Relaxed structures from a DFT study of C on Ta's site in SrBi2Ta2O9 (Cmc21)

They can include metastable forms and reference structures, such as a clean host or a free molecule. Learned potentials proposed many of the starting structures, and made any amorphous part.

A periodic cell (Bi16CO72Sr8Ta15, charge +2, atomic moments summing to 0.9 μB), relaxed in r2SCAN with forces of up to 0.41 eV/Å left:
112
Lattice="0 0 -11.1166 0 11.1055 -5.5583 12.5713 -2.7764 0" pbc="T T T"
O 10.609 8.393 -15.435
O 6.251 8.439 -15.139
O 8.599 4.53 -14.16
O 3.938 7.314 -14.153
O 12.54 3.975 -14.065
Ta 10.44 4.16 -14.03
Sr 12.484 6.859 -14.041
Ta 2.088 6.995 -13.993
Bi 7.492 6.797 -13.563
Bi 5.012 4.015 -13.549
Bi 4.99 9.594 -13.549
O 10.645 8.312 -12.763
O 10.384 2.702 -12.735
O 1.663 2.813 -12.698
O 10.827 5.509 -12.655
O 2.034 5.58 -12.725
O 1.748 8.443 -12.714
O 6.266 8.259 -12.363
O 6.289 2.681 -12.334
O 6.262 5.475 -12.343
O 3.969 3.781 -11.413
O 8.625 6.628 -11.357
O 8.606 0.983 -11.325
Sr 0 1.412 -11.328
O 12.497 1.656 -11.324
Sr 0.006 6.926 -11.262
Ta 10.465 6.931 -11.257
O 3.945 9.364 -11.323
O 0.049 9.963 -11.332
Ta 10.456 1.382 -11.241
Ta 2.104 4.095 -11.232
Ta 2.094 9.702 -11.167
Bi 7.416 -1.217 -10.862
Bi 5.008 1.576 -10.912
Bi 5.007 7.127 -10.798
Bi 7.485 4.345 -10.729
O 2.138 5.659 -10.004
O 10.485 8.38 -9.95
O 10.418 2.828 -9.937
O 1.633 2.897 -9.937
O 10.883 5.596 -9.891
O 1.71 8.357 -9.887
O 10.869 -0.036 -9.821
O 2.307 -0.161 -9.692
O 6.194 0.103 -9.586
O 6.234 5.66 -9.553
O 6.281 8.421 -9.583
O 6.191 2.837 -9.541
O 1.258 0.568 -9.259
O 8.622 4.56 -8.561
O 0.012 6.684 -8.552
Ta 10.235 -1.357 -8.476
Sr 0.068 4.131 -8.487
Ta 10.467 4.178 -8.478
Ta 2.1 6.874 -8.51
Sr 12.533 6.97 -8.478
O 3.932 7.356 -8.545
O 8.449 -1.126 -8.442
Bi 4.991 9.533 -8.055
Bi 7.428 1.294 -8.045
Bi 7.518 6.798 -7.996
Bi 4.976 4.062 -7.915
O 3.74 1.657 -7.81
C 2.611 1.501 -7.274
O 10.952 -0.109 -7.152
O 10.502 2.723 -7.172
O 2.145 5.419 -7.217
O 10.456 8.29 -7.156
O 10.868 5.537 -7.089
O 1.66 8.278 -7.14
O 1.789 2.504 -7.038
O 6.229 -0.042 -6.781
O 2.212 0.325 -6.849
O 6.281 2.718 -6.783
O 6.243 5.5 -6.792
O 6.283 8.301 -6.802
O 8.655 0.978 -5.842
O 3.951 3.823 -5.77
O 0.064 4.31 -5.84
O 8.614 6.636 -5.761
O 3.918 9.329 -5.791
Ta 2.053 9.584 -5.793
Ta 10.474 1.35 -5.725
Sr 12.514 4.115 -5.689
Ta 10.467 6.938 -5.695
O 0.014 9.966 -5.735
Sr 12.542 -1.413 -5.583
Ta 2.1 4.185 -5.62
Bi 7.518 -1.21 -5.238
Bi 5.074 1.563 -5.189
Bi 7.544 4.373 -5.182
Bi 4.982 7.133 -5.192
O 10.522 2.788 -4.406
O 2.078 5.615 -4.391
O 1.65 8.33 -4.356
O 10.869 0.029 -4.328
O 1.743 2.786 -4.304
O 10.831 5.566 -4.336
O 2.099 -0.037 -4.203
O 6.288 0.086 -4
O 6.341 2.872 -3.987
O 6.246 5.665 -4.012
O 8.599 -1.007 -3.008
O 12.561 -1.612 -2.946
Ta 10.449 -1.36 -2.905
Ta 2.12 1.415 -2.864
Sr 12.546 1.422 -2.874
O 3.965 1.771 -2.911
Bi 7.559 1.218 -2.436
O 10.831 -0.027 -1.535
O 2.095 0.061 -1.419
O 6.192 -0.028 -1.227

A periodic cell (Bi16CO72Sr8Ta15, charge +1), relaxed in r2SCAN with forces of up to 0.91 eV/Å left:
112
Lattice="0 0 -11.1166 0 11.1055 -5.5583 12.5713 -2.7764 0" pbc="T T T"
O 10.27 8.388 -15.521
O 1.702 8.421 -15.375
O 6.374 8.392 -15.105
O 8.655 4.474 -14.209
O 0.031 6.745 -14.06
O 3.981 7.364 -14.077
Ta 10.517 4.179 -14.03
Sr 12.565 7.01 -13.995
Ta 2.12 7.006 -13.94
Bi 7.551 6.741 -13.562
Bi 5 3.966 -13.533
Bi 5.087 9.499 -13.522
O 10.45 2.696 -12.77
O 2.102 5.485 -12.796
O 10.234 8.221 -12.708
O 1.696 2.731 -12.594
O 10.85 5.5 -12.631
O 1.716 8.287 -12.562
O 6.305 2.675 -12.357
O 6.291 5.434 -12.357
O 6.358 8.219 -12.315
O 8.591 1.052 -11.354
O 4.004 3.796 -11.405
O 3.948 9.379 -11.354
O 0.028 10.008 -11.388
O 12.555 1.659 -11.298
Ta 10.452 1.38 -11.243
Ta 2.144 4.127 -11.189
O 8.609 6.463 -11.223
Sr 0.009 6.936 -11.213
Ta 10.432 6.908 -11.219
Ta 2.092 9.717 -11.19
Sr 0.117 1.455 -10.986
Bi 5.032 1.505 -10.91
Bi 7.513 4.324 -10.785
Bi 5.022 7.117 -10.751
Bi 7.61 -1.194 -10.721
O 2.181 5.764 -10.035
O 10.483 8.389 -9.958
O 10.757 0.049 -9.867
O 10.491 2.854 -9.94
O 1.746 3.006 -9.804
O 10.939 5.597 -9.837
O 1.725 8.502 -9.795
O 2.215 0.047 -9.728
O 6.236 0.104 -9.607
O 6.228 2.8 -9.572
O 6.32 8.408 -9.572
O 6.224 5.583 -9.546
O 8.492 -0.949 -8.626
Sr 12.471 1.382 -8.611
O 3.962 7.382 -8.6
O 12.281 -1.63 -8.462
C 2.726 0.38 -8.543
O 8.642 4.548 -8.543
O 0.08 6.693 -8.5
Ta 2.124 6.911 -8.465
Ta 10.402 -1.411 -8.422
O 3.708 1.135 -8.446
Ta 10.476 4.195 -8.44
Sr 12.557 6.994 -8.395
Bi 7.488 1.204 -8.099
Bi 5.087 4.066 -8.045
Bi 7.565 6.771 -7.97
Bi 5.048 9.551 -7.992
O 2.153 -0.172 -7.488
O 2.299 5.505 -7.166
O 10.483 8.238 -7.207
O 10.479 2.723 -7.145
O 10.938 5.515 -7.071
O 10.648 -0.02 -7.023
O 1.732 8.304 -7.025
O 6.303 -0.079 -6.77
O 6.253 2.657 -6.848
O 6.252 5.45 -6.824
O 6.303 8.231 -6.794
O 0.916 3.312 -6.648
O 0.105 4.313 -5.881
O 8.628 6.516 -5.861
O 4.06 3.757 -5.766
Sr 12.493 -1.429 -5.661
Ta 10.295 1.365 -5.669
Sr 0.003 6.958 -5.653
Ta 10.458 6.954 -5.673
O 3.966 9.387 -5.727
Ta 2.106 9.658 -5.692
O 0.019 10.044 -5.658
O 8.488 1.182 -5.568
Ta 2.314 4.274 -5.554
Bi 7.548 -1.254 -5.187
Bi 5.098 1.494 -5.248
Bi 7.543 4.287 -5.201
Bi 5.063 7.149 -5.184
O 2.123 0.2 -4.502
O 10.697 2.822 -4.424
O 2.176 5.762 -4.432
O 10.856 0.072 -4.304
O 10.881 5.607 -4.312
O 1.817 2.962 -4.211
O 6.267 0.034 -3.991
O 6.313 2.826 -4.014
O 6.302 5.647 -4.033
O 8.641 -1.018 -2.994
O 0.019 1.192 -3.028
Ta 10.498 -1.361 -2.878
Ta 2.108 1.441 -2.873
O 3.964 1.749 -2.916
Sr 12.568 1.414 -2.813
Bi 7.557 1.209 -2.455
O 2.1 -0.031 -1.566
O 10.889 -0.058 -1.491
O 6.246 -0.042 -1.226

A periodic cell (Bi16CO72Sr8Ta15, charge +1), relaxed in r2SCAN with forces of up to 0.24 eV/Å left:
112
Lattice="0 0 -11.1166 0 11.1055 -5.5583 12.5713 -2.7764 0" pbc="T T T"
O 10.277 8.399 -15.568
O 1.718 8.505 -15.357
O 6.313 8.425 -15.145
O 2.217 9.871 -15.03
O 8.641 4.526 -14.15
O 0.067 6.754 -14.127
O 3.945 7.371 -14.127
Ta 10.479 4.199 -14.036
Sr 12.511 7.037 -13.989
Ta 2.112 6.933 -13.919
Bi 5.015 4.003 -13.57
Bi 7.51 6.786 -13.576
Bi 4.989 9.558 -13.548
O 10.514 2.718 -12.778
O 2.132 5.468 -12.789
O 10.271 8.214 -12.753
O 1.641 2.765 -12.647
O 10.876 5.511 -12.636
O 1.715 8.356 -12.64
O 6.311 2.691 -12.366
O 6.289 8.249 -12.368
O 6.267 5.476 -12.349
O 3.993 3.769 -11.463
O 8.601 1.061 -11.371
O 3.912 9.414 -11.397
O 0.02 10.028 -11.366
O 0.002 4.412 -11.277
Ta 10.457 1.394 -11.229
Ta 2.132 4.05 -11.196
Sr 12.549 4.132 -11.229
O 8.6 6.496 -11.248
Ta 10.421 6.919 -11.24
Ta 2.061 9.72 -11.18
Sr 0.004 1.455 -11.115
Bi 5.064 1.549 -10.96
Bi 7.501 4.337 -10.75
Bi 5.046 7.097 -10.8
Bi 7.569 -1.186 -10.728
O 2.209 5.693 -10.072
O 10.423 2.905 -10.005
O 10.479 8.403 -9.98
O 1.803 2.825 -9.889
O 10.925 5.607 -9.86
O 10.768 0.095 -9.846
O 1.682 8.424 -9.848
O 6.22 0.127 -9.618
O 6.201 2.817 -9.56
O 6.216 5.622 -9.557
O 6.33 8.405 -9.623
O 12.299 -1.631 -8.575
O 8.505 -0.938 -8.642
O 8.64 4.541 -8.558
O 0.051 6.611 -8.58
O 3.914 7.389 -8.579
Ta 10.409 -1.407 -8.455
Ta 10.484 4.17 -8.478
Ta 2.094 6.857 -8.544
Sr 12.5 7.009 -8.492
Sr 0.084 3.946 -8.449
Bi 7.493 1.209 -8.088
Bi 5.063 9.536 -8.054
Bi 7.547 6.765 -8.018
Bi 5.005 4.011 -7.94
O 3.764 1.577 -7.823
C 2.619 1.464 -7.305
O 2.209 5.379 -7.288
O 10.504 2.719 -7.175
O 10.482 8.245 -7.226
O 10.943 5.511 -7.105
O 1.628 8.215 -7.075
O 10.735 -0.064 -7.043
O 2.107 0.288 -7.017
O 1.885 2.505 -6.981
O 6.27 -0.055 -6.793
O 6.3 2.704 -6.787
O 6.254 5.463 -6.809
O 6.312 8.233 -6.841
O 0.107 4.313 -5.869
O 8.632 6.516 -5.873
O 3.939 9.313 -5.948
Ta 2.092 9.662 -5.931
Sr 12.534 -1.354 -5.695
O 8.585 1.096 -5.691
Ta 10.412 1.371 -5.698
O 3.978 3.842 -5.741
Sr 12.487 4.096 -5.694
Ta 10.453 6.944 -5.711
O 0.045 10.044 -5.714
Ta 2.139 4.255 -5.641
Bi 7.553 -1.211 -5.247
Bi 5.117 1.547 -5.237
Bi 7.548 4.316 -5.229
Bi 5.063 7.127 -5.24
O 2.127 5.786 -4.506
O 10.573 2.854 -4.419
O 2.123 0.052 -4.289
O 10.885 0.078 -4.297
O 1.751 2.909 -4.26
O 10.883 5.62 -4.323
O 6.308 0.074 -4.029
O 6.344 2.862 -4
O 6.306 5.669 -4.043
O 8.631 -0.997 -3.025
O 0.006 1.183 -3.003
Ta 10.484 -1.349 -2.906
Ta 2.102 1.497 -2.927
O 3.952 1.817 -2.915
Sr 12.527 1.427 -2.846
Bi 7.577 1.208 -2.47
O 10.862 -0.05 -1.502
O 2.135 0.084 -1.473
O 6.231 -0.013 -1.247

A periodic cell (Bi36CO162Sr18Ta35, charge -1), relaxed in r2SCAN with forces of up to 0.11 eV/Å left:
252
Lattice="12.5713 8.3291 0 12.5713 -8.3291 0 0 0 -16.6749" pbc="T T T"
Sr 12.74 -6.916 -16.52
Bi 5.045 1.54 -16.419
Bi 7.545 -1.217 -16.283
Bi 17.582 -1.193 -16.298
Bi 20.135 1.598 -16.254
Bi 7.528 4.36 -16.27
Bi 17.581 4.371 -16.328
O 10.424 -2.659 -15.561
O 14.76 -2.591 -15.618
O 22.834 0.104 -15.56
O 2.044 -0.048 -15.534
O 14.701 2.841 -15.503
O 10.479 2.88 -15.533
O 14.23 5.543 -15.457
O 10.787 -5.457 -15.363
O 14.355 -5.361 -15.394
O 10.911 0.063 -15.387
O 14.253 0.066 -15.382
O 10.905 5.645 -15.377
O 6.294 -2.679 -15.113
O 18.825 -2.684 -15.085
O 6.258 0.099 -15.115
O 18.872 0.087 -15.092
O 6.197 2.813 -15.066
O 18.797 2.904 -15.118
O 21.059 1.872 -14.154
O 12.59 -1.707 -14.087
O 8.639 -1 -14.128
O 16.518 -0.979 -14.088
O 12.578 3.921 -14.051
O 8.635 4.562 -14.127
O 16.514 4.583 -14.131
O 12.283 -7.148 -14.019
Sr 12.646 -4.335 -13.968
Ta 10.486 -1.396 -14.025
Ta 14.67 -1.407 -14.035
Sr 12.584 1.408 -13.988
Ta 22.961 1.364 -13.989
Ta 10.494 4.208 -14.017
Ta 14.67 4.205 -14.038
Sr 12.695 7.096 -14.039
Bi 7.499 -4.344 -13.575
Bi 7.513 1.241 -13.555
Bi 17.568 -4.323 -13.452
Bi 20.096 -1.551 -13.528
Bi 4.995 -1.521 -13.525
Bi 17.582 1.203 -13.514
O 3.784 1.584 -13.402
C 2.637 1.425 -12.904
O 14.742 -2.961 -12.82
O 10.458 2.707 -12.753
O 10.46 -2.853 -12.728
O 22.806 -0.119 -12.746
O 2.153 0.231 -12.663
O 14.694 2.74 -12.727
O 14.299 5.617 -12.682
O 10.688 -5.615 -12.565
O 10.899 -0.059 -12.632
O 14.269 -0.083 -12.618
O 10.881 5.51 -12.611
O 14.464 -5.884 -12.536
O 18.826 -2.865 -12.33
O 6.263 -2.83 -12.329
O 6.273 -0.071 -12.333
O 18.872 -0.08 -12.315
O 6.307 2.693 -12.31
O 18.808 2.722 -12.316
O 12.661 -4.041 -11.412
O 3.924 -1.671 -11.359
O 12.581 7.257 -11.39
O 16.553 -4.522 -11.289
O 21.181 -1.821 -11.261
O 8.632 0.999 -11.342
O 16.512 0.998 -11.347
Ta 10.469 1.376 -11.254
O 12.585 1.641 -11.325
Sr 12.537 -6.909 -11.237
O 8.562 -4.44 -11.2
Ta 10.4 -4.185 -11.234
Ta 14.699 -4.135 -11.185
Sr 12.56 -1.423 -11.225
Ta 23.018 -1.403 -11.243
Ta 14.658 1.376 -11.245
Sr 12.585 4.157 -11.244
Ta 14.64 6.944 -11.192
Bi 7.537 -1.234 -10.775
Bi 17.606 4.344 -10.766
Bi 17.595 -1.207 -10.724
Bi 5.076 1.551 -10.725
Bi 20.09 1.579 -10.739
Bi 7.557 4.349 -10.724
O 10.578 -2.691 -9.973
O 14.698 -2.655 -10.014
O 23.047 0.09 -9.98
O 10.476 2.864 -9.98
O 14.688 2.867 -9.97
O 2.09 0.107 -9.947
O 10.893 0.06 -9.851
O 14.27 5.643 -9.863
O 10.875 -5.471 -9.826
O 14.302 -5.464 -9.804
O 14.269 0.068 -9.837
O 10.925 5.623 -9.848
O 6.294 -2.682 -9.557
O 18.838 -2.684 -9.541
O 6.297 0.075 -9.548
O 18.871 0.108 -9.549
O 6.331 2.86 -9.511
O 18.809 2.875 -9.549
O 8.639 -1.04 -8.58
O 16.521 -1 -8.566
O 21.19 1.776 -8.575
O 8.643 4.566 -8.584
O 16.505 4.578 -8.562
O 12.561 -7.158 -8.523
Ta 10.471 -6.923 -8.455
O 12.603 -1.629 -8.521
Ta 10.483 -1.374 -8.46
O 3.956 1.76 -8.501
O 12.589 3.93 -8.544
Ta 10.491 4.187 -8.466
Ta 14.676 -6.913 -8.433
Sr 12.553 -4.158 -8.404
Ta 14.664 -1.349 -8.425
Sr 12.566 1.405 -8.438
Ta 14.67 4.158 -8.435
Sr 12.56 6.977 -8.405
Bi 7.535 -4.337 -7.971
Bi 17.611 -4.346 -7.952
Bi 5.03 -1.562 -7.967
Bi 20.115 -1.558 -7.953
Bi 7.549 1.21 -7.952
Bi 17.599 1.22 -7.943
O 10.468 -2.86 -7.199
O 14.706 -2.883 -7.233
O 2.095 -0.085 -7.192
O 23.019 -0.088 -7.204
O 10.467 2.701 -7.205
O 14.707 2.695 -7.192
O 10.885 -0.054 -7.071
O 10.876 5.498 -7.064
O 14.259 5.503 -7.073
O 10.855 -5.614 -7.047
O 14.255 -5.611 -7.037
O 14.281 -0.055 -7.049
O 6.295 -2.873 -6.776
O 18.854 -2.878 -6.768
O 6.279 -0.101 -6.764
O 18.873 -0.094 -6.768
O 6.311 2.676 -6.756
O 18.845 2.686 -6.771
O 16.519 -4.551 -5.765
O 8.617 -4.531 -5.776
O 12.568 -3.906 -5.754
O 3.941 -1.769 -5.783
O 21.195 -1.772 -5.783
O 8.63 1.004 -5.787
O 16.521 1.01 -5.769
O 12.577 1.647 -5.764
O 12.561 7.191 -5.75
Ta 10.468 -4.171 -5.661
Ta 14.668 -4.168 -5.668
Ta 23.041 -1.386 -5.664
Ta 10.477 1.384 -5.676
Ta 14.667 6.938 -5.668
Sr 12.561 -6.941 -5.634
Sr 12.56 -1.39 -5.636
Ta 14.673 1.388 -5.641
Sr 12.563 4.168 -5.64
Bi 7.543 -1.22 -5.179
Bi 17.614 -1.21 -5.167
Bi 5.033 1.571 -5.173
Bi 20.13 1.579 -5.164
Bi 7.555 4.339 -5.168
Bi 17.601 4.339 -5.178
O 14.686 -2.645 -4.466
O 10.432 -2.661 -4.433
O 2.116 0.103 -4.429
O 23.013 0.108 -4.429
O 10.439 2.871 -4.43
O 14.699 2.876 -4.417
O 10.874 -5.466 -4.259
O 14.266 -5.469 -4.266
O 10.868 0.077 -4.28
O 14.257 0.08 -4.277
O 10.864 5.62 -4.274
O 14.257 5.614 -4.29
O 6.289 -2.672 -4.003
O 18.862 -2.672 -3.992
O 6.285 0.101 -3.985
O 18.882 0.108 -3.987
O 6.317 2.86 -3.979
O 18.839 2.873 -3.992
O 12.559 -7.194 -2.998
O 12.555 -1.617 -2.991
O 8.618 -0.982 -2.982
O 16.523 -1.011 -3.005
O 3.937 1.772 -2.983
O 21.212 1.81 -3.004
O 12.562 3.889 -3.002
O 8.621 4.535 -2.992
O 16.513 4.585 -2.986
Ta 10.489 -6.929 -2.861
Ta 14.655 -6.925 -2.879
Ta 10.472 -1.382 -2.886
Ta 14.675 -1.386 -2.889
Sr 12.567 1.387 -2.857
Ta 10.476 4.174 -2.886
Ta 14.66 4.195 -2.875
Sr 12.562 6.955 -2.852
Sr 12.582 -4.152 -2.829
Bi 7.562 -4.344 -2.384
Bi 17.574 -4.318 -2.405
Bi 5.005 -1.577 -2.403
Bi 20.136 -1.582 -2.373
Bi 7.55 1.205 -2.427
Bi 17.621 1.213 -2.399
O 10.448 -2.882 -1.664
O 14.651 -2.866 -1.702
O 2.108 -0.112 -1.668
O 22.937 -0.136 -1.68
O 10.458 2.673 -1.639
O 14.703 2.692 -1.627
O 10.902 -5.651 -1.461
O 14.262 -5.622 -1.488
O 10.873 -0.067 -1.487
O 14.271 -0.059 -1.5
O 10.877 5.47 -1.498
O 14.196 5.474 -1.533
O 18.844 -2.896 -1.212
O 6.309 -2.844 -1.217
O 18.866 -0.119 -1.211
O 6.238 -0.044 -1.184
O 6.266 2.648 -1.219
O 18.83 2.703 -1.218
O 8.621 -4.548 -0.252
O 16.571 -4.538 -0.303
O 12.555 -3.91 -0.179
O 21.196 -1.895 -0.219
O 3.969 -1.775 -0.243
O 8.63 1.008 -0.18
O 16.519 0.981 -0.195
O 12.583 1.638 -0.195
O 12.498 7.226 -0.205
Ta 10.493 -4.192 -0.098
Ta 14.712 -4.2 -0.075
Ta 2.115 -1.369 -0.094
Sr 12.589 -1.414 -0.088
Ta 23.048 -1.38 -0.111
Ta 10.476 1.374 -0.104
Ta 14.67 1.371 -0.109
Sr 12.563 4.156 -0.094

A periodic cell (Bi36CO162Sr18Ta35, charge +1), relaxed in r2SCAN:
252
Lattice="12.5713 8.3291 0 12.5713 -8.3291 0 0 0 -16.6749" pbc="T T T"
Sr 12.672 -6.881 -16.572
Bi 5.054 1.495 -16.432
Bi 17.585 4.342 -16.356
Bi 7.551 -1.236 -16.331
Bi 17.567 -1.176 -16.324
Bi 20.131 1.561 -16.262
Bi 7.536 4.343 -16.334
O 14.707 -2.614 -15.557
O 10.472 -2.702 -15.509
O 22.803 0.064 -15.52
O 10.463 2.841 -15.508
O 14.686 2.874 -15.529
O 10.746 -5.494 -15.412
O 14.295 -5.367 -15.377
O 10.886 0.044 -15.398
O 14.265 0.087 -15.376
O 10.867 5.6 -15.402
O 14.241 5.602 -15.394
O 2.18 0.009 -15.246
O 6.279 0.077 -15.152
O 6.329 -2.728 -15.137
O 18.81 -2.738 -15.089
O 18.884 0.057 -15.104
O 6.243 2.793 -15.112
O 18.776 2.875 -15.136
Sr 12.484 -4.153 -14.179
O 21.038 1.834 -14.177
O 8.617 -1.03 -14.141
O 16.531 -0.97 -14.125
C 2.684 0.376 -14.078
O 12.566 3.916 -14.062
O 8.611 4.53 -14.132
O 16.514 4.568 -14.121
O 12.268 -7.191 -14.036
O 12.593 -1.642 -14.036
Ta 10.457 -1.38 -14.01
Ta 14.682 -1.381 -14.013
O 3.687 1.126 -14.001
Sr 12.569 1.397 -13.98
Ta 22.965 1.369 -13.99
Ta 10.461 4.178 -14.018
Ta 14.672 4.176 -14.011
Sr 12.549 6.987 -14.004
Bi 7.478 -4.381 -13.631
Bi 17.678 -4.265 -13.6
Bi 7.516 1.227 -13.585
Bi 5.047 -1.596 -13.535
Bi 20.1 -1.553 -13.535
Bi 17.57 1.189 -13.504
O 2.101 -0.117 -13.015
O 14.717 2.691 -12.753
O 10.425 -2.835 -12.698
O 14.831 -2.843 -12.718
O 22.8 -0.091 -12.702
O 10.453 2.711 -12.722
O 10.64 -5.571 -12.581
O 14.294 -0.054 -12.605
O 10.864 -0.041 -12.626
O 10.84 5.509 -12.622
O 14.266 5.495 -12.613
O 18.821 -2.88 -12.367
O 6.278 2.651 -12.389
O 6.288 -2.868 -12.326
O 6.284 -0.09 -12.348
O 18.874 -0.095 -12.312
O 18.809 2.703 -12.319
O 13.44 -5.018 -12.194
O 12.652 -4 -11.419
O 3.919 -1.674 -11.398
O 12.569 7.216 -11.401
O 16.616 -4.596 -11.337
O 21.149 -1.827 -11.267
O 8.617 1.001 -11.305
O 16.53 1.001 -11.325
O 12.595 1.629 -11.315
Sr 12.479 -7.001 -11.22
Ta 10.287 -4.191 -11.227
Ta 22.984 -1.421 -11.236
Sr 12.581 -1.349 -11.234
Ta 10.445 1.374 -11.237
Ta 14.665 1.39 -11.228
Sr 12.557 4.148 -11.227
Ta 14.635 6.914 -11.226
O 8.478 -4.392 -11.106
Ta 14.875 -4.059 -11.136
Bi 7.543 -1.259 -10.784
Bi 5.08 1.487 -10.787
Bi 17.609 4.318 -10.76
Bi 17.576 -1.182 -10.712
Bi 20.068 1.553 -10.733
Bi 7.537 4.331 -10.719
O 2.071 0.176 -10.086
O 10.697 -2.73 -9.978
O 14.762 -2.593 -9.973
O 23.039 0.059 -9.954
O 10.487 2.845 -9.952
O 14.69 2.907 -9.987
O 10.85 -5.486 -9.86
O 10.909 0.048 -9.855
O 14.363 -5.388 -9.794
O 14.286 0.097 -9.808
O 10.901 5.607 -9.85
O 14.285 5.682 -9.836
O 6.29 -2.691 -9.557
O 6.295 0.052 -9.566
O 18.815 -2.703 -9.549
O 18.873 0.098 -9.54
O 6.315 2.816 -9.546
O 18.797 2.858 -9.539
O 12.567 -7.141 -8.562
O 8.666 -1.088 -8.621
O 21.183 1.769 -8.566
O 8.627 4.535 -8.6
O 16.511 4.58 -8.554
Ta 10.461 -6.919 -8.458
Ta 14.678 -6.911 -8.475
O 12.634 -1.611 -8.496
Ta 10.511 -1.379 -8.464
O 16.537 -0.961 -8.535
O 3.961 1.707 -8.538
O 12.589 3.948 -8.533
Ta 10.479 4.187 -8.46
Sr 12.553 -4.162 -8.407
Ta 14.676 -1.324 -8.394
Sr 12.564 1.421 -8.431
Ta 14.675 4.172 -8.431
Sr 12.547 6.975 -8.406
Bi 17.602 -4.372 -7.964
Bi 7.525 -4.331 -7.98
Bi 5.024 -1.559 -7.983
Bi 20.09 -1.56 -7.954
Bi 7.532 1.211 -7.988
Bi 17.581 1.224 -7.935
O 10.491 -2.858 -7.197
O 14.724 -2.861 -7.204
O 2.08 -0.081 -7.215
O 23.034 -0.063 -7.184
O 10.471 2.718 -7.18
O 14.716 2.703 -7.192
O 10.861 -5.604 -7.063
O 14.28 -5.615 -7.058
O 10.881 -0.048 -7.077
O 10.855 5.513 -7.068
O 14.265 5.506 -7.053
O 14.282 -0.031 -7.023
O 6.289 -2.869 -6.78
O 18.837 -2.894 -6.777
O 6.285 -0.102 -6.785
O 18.871 -0.087 -6.766
O 6.314 2.665 -6.776
O 18.833 2.703 -6.759
O 16.525 -4.565 -5.778
O 8.619 -4.524 -5.781
O 12.584 -3.926 -5.757
O 21.182 -1.755 -5.78
O 3.94 -1.744 -5.78
O 8.632 1.014 -5.772
O 16.522 1.019 -5.76
O 12.588 1.669 -5.753
Ta 10.465 -4.173 -5.668
Ta 14.674 -4.173 -5.674
Ta 2.096 -1.381 -5.671
Ta 23.028 -1.381 -5.667
Ta 10.475 1.391 -5.671
O 12.56 7.195 -5.742
Sr 12.568 -6.933 -5.644
Sr 12.567 -1.398 -5.633
Ta 14.67 1.39 -5.64
Sr 12.554 4.187 -5.644
Bi 7.549 -1.206 -5.202
Bi 17.591 -1.202 -5.168
Bi 5.022 1.572 -5.184
Bi 20.112 1.578 -5.177
Bi 7.534 4.34 -5.182
Bi 17.607 4.344 -5.211
O 10.452 -2.67 -4.428
O 14.688 -2.663 -4.439
O 2.11 0.075 -4.362
O 23.016 0.095 -4.403
O 10.468 2.865 -4.392
O 14.725 2.904 -4.404
O 10.869 -5.478 -4.273
O 14.284 -5.481 -4.266
O 10.884 0.074 -4.292
O 14.262 0.097 -4.269
O 10.861 5.619 -4.279
O 14.261 5.633 -4.272
O 6.282 -2.658 -4.013
O 18.851 -2.666 -3.998
O 6.276 0.094 -3.995
O 18.871 0.109 -3.988
O 6.299 2.868 -3.998
O 18.828 2.878 -3.998
O 12.563 -7.172 -2.984
O 12.559 -1.613 -2.984
O 8.623 -0.966 -3.005
O 16.523 -1.008 -3.01
O 3.939 1.762 -2.965
O 21.198 1.8 -2.992
O 12.591 3.94 -2.96
O 8.626 4.549 -2.968
O 16.506 4.615 -2.957
Ta 10.476 -6.921 -2.873
Ta 14.652 -6.901 -2.863
Ta 10.473 -1.368 -2.902
Ta 14.674 -1.384 -2.881
Sr 12.56 1.404 -2.858
Ta 10.471 4.193 -2.879
Ta 14.668 4.181 -2.906
Sr 12.548 6.979 -2.877
Sr 12.579 -4.142 -2.84
Bi 5.029 -1.553 -2.465
Bi 7.539 -4.337 -2.396
Bi 17.565 -4.325 -2.391
Bi 20.101 -1.559 -2.417
Bi 7.558 1.219 -2.446
Bi 17.6 1.228 -2.413
O 10.427 -2.85 -1.649
O 14.648 -2.821 -1.644
O 22.996 -0.101 -1.636
O 10.475 2.714 -1.608
O 14.704 2.739 -1.609
O 10.883 -5.617 -1.483
O 14.257 -5.568 -1.5
O 2.072 0.017 -1.482
O 10.877 -0.048 -1.506
O 14.274 -0.025 -1.512
O 10.914 5.517 -1.5
O 14.245 5.558 -1.481
O 18.84 -2.878 -1.22
O 6.285 -2.823 -1.228
O 6.259 -0.05 -1.218
O 18.849 -0.1 -1.228
O 6.286 2.669 -1.232
O 18.8 2.725 -1.22
O 16.564 -4.534 -0.265
O 8.583 -4.51 -0.247
O 12.536 -3.904 -0.18
O 21.182 -1.868 -0.22
O 3.925 -1.723 -0.177
O 8.627 1.007 -0.223
O 16.519 0.977 -0.194
O 12.581 1.631 -0.189
Ta 10.451 -4.181 -0.133
Ta 14.705 -4.206 -0.053
Sr 12.594 -1.397 -0.1
Ta 23.015 -1.387 -0.104
Ta 10.47 1.365 -0.112
Ta 14.664 1.376 -0.106
Sr 12.553 4.137 -0.08
Ta 14.646 6.884 -0.128
O 12.552 7.271 -0.068
